First-principles data

crystal  space group  case  functional  remark  result  expt.
C23H6F10O2S2  P-1  at 1 GPa  r²SCAN+D3(BJ)  doubtful: the cell isn't fully relaxed  volume 11 Å3/atom  C23H6F10O2S2 (P-1) at ambient pressure: volume = 12.06 Å³/atom (293 K, diffraction)
SrMoO3  Imma  +2.25% shear strain between [100] and [001]  AM05+U  doubtful  density of states N(E) averaged over approximately EF ± 0.2 eV 0.402 states/eV per atom  -